Calculated properties

orthorhombic Be4Se3S [Amm2]
functional: B1WC
calculated band gap: 3.60 eV

YAlN2 [P3m1], +3% uniaxial strain along [1-100]
functional: GW (G0W0@r²SCAN)
calculated band gap: 2.77 eV

tetragonal ZrTaSi [P4/nmm]
functional: DFT-r2SCAN
calculated band gap: 0.00 eV

cubic CaF2 [Fm-3m], -1.5% [111] uniaxial strain
functional: DFT-HSE06
calculated band gap: 9.44 eV
measured: unstrained CaF2 (fluorite, Fm-3m): band gap 12.0 eV

monoclinic CuNbO3 [C2/m], +0.8% isotropic strain within the (001) plane
functional: DFT-HSE06
calculated band gap: 2.16 eV
measured: unstrained CuNbO3 (C2/m): band gap 2.0 eV (approximate value)

trigonal Zr2SSeTe2 [P3m1]
functional: HSE06+D3(BJ)
calculated band gap: 0.00 eV

Rb2K3AgO2Te [Pmm2]
functional: DD-RSH-CAM
calculated band gap: 3.78 eV

CsRbAgSb [Ama2], +3% biaxial strain in the (001) plane, other dimensions held
functional: DFT-HSE06
calculated band gap: 1.55 eV

tetragonal Y2AuAg3 [P4mm]
functional: DFT-HSE06
calculated band gap: 0.00 eV

rhombohedral Cd2Be2S3Se [R3m]
functional: DFT-HSE06
calculated band gap: 2.65 eV

orthorhombic Y2GeO5 [Cmc2_1], +2% isotropic strain within the (001) plane
functional: optB88-vdW
calculated band gap: 2.32 eV

Rb3NaI8 [Cm]
functional: DFT-HSE06
calculated band gap: 1.87 eV

trigonal SrBiAsO6 [P312]
functional: DFT (LDA)
calculated band gap: 1.78 eV

trigonal Ti6In2N [P-3m1], using the Ti6Al2N cell parameters
functional: DFT-r2SCAN
calculated band gap: 0.00 eV

MoN2 [P-6m2], -3% biaxial strain in the (0001) plane
functional: DFT-HSE06
calculated band gap: 1.50 eV

cubic CoPtSi [F-43m]
functional: DFT-PBEsol
calculated band gap: 0.00 eV

monoclinic V2Pd8NiRu [C2/m]
functional: HISS
calculated band gap: 0.00 eV

rhombohedral In4GaN5 [R3m]
functional: rVV10
calculated band gap: 0.00 eV
measured: Ga0.2In0.8N (alloy, P63mc): band gap 0.98 eV (film, 10 K, photoluminescence)

monoclinic K2Tl3InBr6 [C2]
functional: DFT-HSE06
calculated band gap: 3.26 eV

rhombohedral Hg4SSe3 [R-3m]
functional: DFT-HSE06
calculated band gap: 0.00 eV

rhombohedral Cd3ZnSe4 [R3m]
functional: DFT (LDA)
calculated band gap: 0.43 eV

trigonal ZrPt2S5Se [P3m1], using the TiPt2S5Se cell parameters
functional: HISS
calculated band gap: 0.93 eV

orthorhombic NbVO5 [Pmn2_1]
functional: OFR2
calculated band gap: 1.84 eV

tetragonal MgScCu2 [P4/mmm]
functional: WC
calculated band gap: 0.00 eV